First-principles data

Within r²SCAN+U, Y2W2O7 (space group #12) (remark: without LO-TO splitting) is found to have a highest optical phonon frequency at Γ of 788 cm^-1. Within r²SCANh, Bi4Ta2O11 (space group #2) (remark: without LO-TO splitting) is found to have a highest optical phonon frequency at Γ of 916 cm^-1. MgNiSi2O6 (space group C2/c) was studied in r²SCAN+U (remark: without LO-TO splitting), where its highest optical phonon frequency at Γ equals 1052 cm^-1. Within r²SCAN+rVV10, BaMg2Se3 (space group #63) (remark: without LO-TO splitting) is found to have a highest optical phonon frequency at Γ of 344 cm^-1. Mg4Ta2O9 (space group #14) was studied in HSE06 (remark: without LO-TO splitting), where its highest optical phonon frequency at Γ equals 841 cm^-1. Experimentally, Mg4Ta2O9 (P-3c1) has a highest zone-centre phonon of 823 cm⁻¹ (powder, 84 K, Raman scattering). CaSc2O4 (space group Pnma) was studied in r²SCAN (remark: without LO-TO splitting), where its highest optical phonon frequency at Γ equals 693 cm^-1. Y2MnFeO6 (space group #14) was studied in r²SCAN+U (remark: without LO-TO splitting), where its highest optical phonon frequency at Γ equals 629 cm^-1. wurtzite MgTe (space group #186) was studied in r²SCAN+rVV10 (remark: without LO-TO splitting), where its highest optical phonon frequency at Γ equals 269 cm^-1.